Calculated properties

trigonal MoSeS (molybdenum sulfoselenide) (space group #156) / r2SCAN+rVV10 / heat of formation -0.83 eV per atom
monoclinic potassium sodium molybdenum oxide KNaMo$_2$O$_7$ (space group #4) / r2SCAN+rVV10 / heat of formation -2.22 eV per atom
BaMgHg (space group P4/nmm) / DFT (PBEsol) / logarithmic average phonon frequency ω$_{log}$ 6.8 meV / London penetration depth λ$_L$ in the clean limit 60 nm / superconducting coherence length in the clean limit 1647 nm / twice the first moment of the Eliashberg function α²F(ω) 51 meV²
orthorhombic sodium platinum telluride Na$_2$PtTe$_2$ (space group #36) / DFT (r2SCAN) / calculated density 6.00 g/cc / ΔE vs. competing phases 10 meV/atom / cohesive energy 3.30 eV per atom
orthorhombic GeSe (germanium(II) selenide) (space group #36), start: r²SCAN / G0W0 from r2SCAN / minimum direct band gap E$_g$ (G0W0 on r2SCAN) 1.00 eV / offset of the smallest direct gap above the band gap in G0W0 starting from r2SCAN 0.00 eV [measured: GeSe (Pnma): smallest direct gap = 1.15 eV (single crystal, room-temperature absorption)]
TlIClF (space group P21/m) / hybrid DFT (HSE06) / calculated band gap 3.23 eV
Sr2GaSbO6 (space group I4/m) / an optimally tuned hybrid (PBE-based) / tuned short-range exact-exchange mixing parameter 26.8 % / WF spread Ω for the orbital used to tune the hybrid 1.05 Å²
rhombohedral KNaNb$_2$O$_6$ (NKN) (space group #146) / DFT (r2SCAN) / total magnetic moment per atom 0.00 μ_B/atom
tetragonal magnesium aluminum silicide Mg$_2$AlSi$_3$ (space group #123), wavelength: 310, thickness: 10 / r2SCAN, from the optical spectrum / plasma frequency of the Drude term 10.03 eV
chalcopyrite magnesium silicon diphosphide (space group #122) / DFT (r2SCAN) / heat of formation -0.53 eV per atom
cubic V-Rh compound VRh$_3$ (space group #221) / DFT (LDA) / absorption length at 30.4 nm (TDDFT) 12.4 nm / absorption length at 58.4 nm (TDDFT) 4.3 nm / TD-DFT reflectivity R at λ = 30.4 nm 1.21 % / TD-DFT reflectivity R at λ = 58.4 nm 27.9 %
β1-NiZn (space group P4/mmm) / DFT (r2SCAN) / volume 11.6 Å³/atom [measured: volume = 12.19 Å³/atom (diffraction)]
monoclinic Sr$_2$CO$_6$Se (space group #6) / Slack's formula on r2SCAN's elastic constants / lattice thermal conductivity at 300 K from the Slack model 3.3 W m⁻¹ K⁻¹
hexagonal sodium lithium arsenide Na$_2$LiAs (space group #194) / r2SCAN with independent particles and r2SCAN's gap, where absorption reaches 1 per μm / absorption onset (α = 1 μm⁻¹) 1.13 eV
chalcopyrite lithium gallium ditelluride (space group #122) / an optimally tuned hybrid (PBE-based) / tuned short-range exact-exchange mixing parameter 35.0 % / WF spread Ω for the orbital used to tune the hybrid 2.88 Å²
hexagonal ZnY$_2$N$_2$S (space group #194) / DFT (r2SCAN) / total magnetic moment per atom 0.00 μ_B/atom
YIr2Si2 (space group I4/mmm) / DFT (PBEsol) / resistivity of a square wire of width 8 nm at 300 K 20.8 μΩ·cm
rhombohedral sodium tin antimonide NaSn$_2$Sb$_2$ (space group #166) / anisotropic Eliashberg theory in PBEsol / anisotropic Eliashberg T$_c$ 2.3 K
Sr3H4S5 (space group P-3m1) / r2SCAN+rVV10 / heat of formation -1.28 eV per atom
cubic Li$_3$Sb (trilithium antimonide) (space group #225) / a calculation of effective masses (r2SCAN on HSE06's structure, without spin-orbit coupling) / smallest principal effective mass of holes 0.36 m0 / hole effective mass in the heaviest direction 0.36 m0 / energy separation to the next band at the valence band maximum 0.32 eV / smallest vertical gap to the next band up among states near the conduction band edge 2.24 eV / smallest energy separation to the next band among states near the valence band maximum 0.00 eV
Sr4Pb4TeBr14 (space group Imm2) / HSE06 with spin-orbit coupling / energy gap E$_g$ from the HSE06 hybrid functional with spin–orbit interaction 2.27 eV / VBM spin splitting (HSE06) 165 meV / VBM Rashba splitting coefficient calculated with HSE06 0.99 eV Å / proportion of spin along one axis at the top of the valence band (HSE06 functional) 100 % / HSE06-calculated overall uniaxial share of spin polarisation at the valence band edge 100 % / spin splitting at the bottom of the conduction band with the HSE06 hybrid functional 72 meV
Cs2AlBS4 (space group Fddd) / r2SCAN+rVV10 / frequency of the lowest Γ-point optical mode 9 1/cm / ω$_{max}$(Γ) with LO–TO splitting 628 1/cm
orthorhombic HTeO$_2$F (space group #19) / r2SCAN+D4 / volume 12.9 Å³/atom
tetragonal SrHfO$_3$ (strontium hafnium oxide) (space group #127) / DFT (r2SCAN) / total magnetic moment per atom 0.00 μ_B/atom